DFT results

PET-OMat-S (machine-learned potential) predicts that a (010) slab of tantalum vanadium carbide (Ta4VC5) [Immm, #71] (6.6 Å thick) has a γ_surf of 1.20 J m⁻².
DFT-PBEsol gives a (001)-oriented slab of Au-Ni-Sn compound AuNiSn (~12 Å thick, outermost Sn replaced by Sb) a ⟨dNN⟩ of 2.647 Å, a geometric thickness (center to center of the outermost atoms) of 9.973 Å and a nearest-neighbour distance from a substitution site to the rest of the slab of 2.735 Å.
DFT-PBEsol gives hexagonal germanium(IV) oxide (remark: doubtful) a ⟨dNN⟩ of 1.752 Å and an average distance d_avg from Ge to the 4 nearest atoms of 1.755 Å.
PET-OMat-S (machine-learned potential) predicts that Mg2Cd2Te3Se [C2, #5] has a heat of formation of -0.73 eV/atom.
DFT-PBEsol gives W incorporated on the Nb sublattice in hafnium zirconium niobium nitride (Hf2Zr3NbN6) [P3m1, #156] (1 in every 4 substituted) an a of 3.104 Å, a c-axis lattice parameter of 16.37 Å, a ⟨dNN⟩ (dopant site, 6-fold coordination) of 2.178 Å and a relative change in volume per atom of -0.275 %.
In experiments on K3Sb (cubic, Fm-3m), the electron affinity is 0.9 eV (p-type). DFT-PBE gives a (110) slab of cubic tripotassium antimonide (11.9 Å thick) a conduction band minimum below the vacuum level of 2.26 eV.
DFT (LDA) gives a (110) slab of Rh-Al compound RhAl3 [P4/mmm, #123] (10.1 Å thick) a calculated Eg of 0.00 eV.
As measured, MgO (Fm-3m) has an electron affinity of 1 eV. DFT-r2SCAN gives a (001) slab of sodalite-type magnesium monoxide (9.4 Å thick) a conduction band minimum below the vacuum level of 3.41 eV.
DFT-PBE predicts that the (010) surface of CrAs [Pnma] (3.6 Å film) has a γ_surf of 0.73 J m⁻².
DFT-r2SCAN predicts that a (100) slab of ordered MoAs0.5P0.5 [Pmn21, #31] (9.9 Å thick) has a work function Φ of 4.43 eV.
RPBE gives a neutral Mn-site vacancy in manganese(II) aluminate spinel (simulation box of 28 atoms) (remark: doubtful: the moment doesn't fit the electron count, so bands are partly filled on this k-mesh) a total spin moment ms of the cell of 5.164 μ_B and a maximum local spin moment of 4.211 μ_B.
DFT-PBEsol gives a (100) slab of Ga2AlNAs2 [I-4m2, #119] (5.6 Å thick) a γ_surf of 0.79 J m⁻².
DFT-PBEsol predicts that ordered Sn0.75Ge0.25O2 [P2/m, #10] has an a of 4.674 Å, a lattice constant b of 3.146 Å, a c-axis lattice parameter of 9.387 Å, a mass per unit volume of 6.699 g/cm3, a ⟨dNN⟩ of 1.992 Å and a lattice angle β of the conventional cell of 90.63 °.
PBE0 gives a neutral S-on-Sn antisite in TiSnS3Se [P3m1, #156] (simulation box of 24 atoms) a calculated largest eigenvalue gap in the neighborhood of the Fermi level of 1.234 eV and a calculated E_gap (HOMO-LUMO) of 1.234 eV.
DFT (LDA) predicts that cadmium manganese titanium oxide (CdMnTi2O6) [Pc, #7] (remark: not the ground state) has a maximum local spin moment of 4.650 μ_B.
DFT-r2SCAN gives Ta4W2CN5 [Pm, #6] a density of electronic states g(E) within roughly 0.4 eV on either side of the Fermi level of 0.248 states/eV per atom.
In experiments on MgSnO3 (phase not stated), the optical gap is 3.38 eV (film, direct allowed, spray-deposited from 1:1 Mg:Sn solution, annealed at 500 C, Tauc plot). HSE06@PBE gives ilmenite-type magnesium metastannate [R-3, #148] a calculated Eg of 4.48 eV.
DFT (LDA) gives S substituting for N in Ti3CN2 [P-3m1] (1 in 8) a density of electronic states g(E) within roughly 0.4 eV on either side of the Fermi level of 0.385 states/eV per atom.
DFT-PBE predicts that As incorporated on the Si sublattice (site 1 of 5) in Co2Ni2Si7Ge [Fmm2, #42] (1 in every 14 substituted) has an a of 7.710 Å, a lattice constant b of 7.733 Å, a c-axis lattice parameter of 10.90 Å, a ⟨dNN⟩ (dopant site, 4-fold coordination) of 2.377 Å and a relative change in volume per atom of 1.557 %.
DFT-r2SCAN predicts that Pd4SiGe3 [Pm] (remark: doubtful: it includes the strain energy of another functional's geometry) has a heat of formation of -0.44 eV/atom.
DFT-PBEsol predicts that CdZnTe2 [P3m1] has a heat of formation of -0.37 eV/atom.
DFT-PBE predicts that a (010) slab of Nb-Mn compound NbMn [Cmmm, #65] (9.0 Å thick) has a γ_surf of 1.94 J m⁻².
Experimentally, ZnSe (F-43m) has a volume of 22.55 Å³/atom (diffraction). DFT-PBE gives zinc-blende ZnSe [F-43m, #216] a volume per atom of 23.5 Å³ per atom.
DFT-PBE gives Ti2Si3C5 [P3m1] a calculated largest eigenvalue gap in the neighborhood of the Fermi level of 1.085 eV and a calculated E_gap (HOMO-LUMO) of 1.085 eV.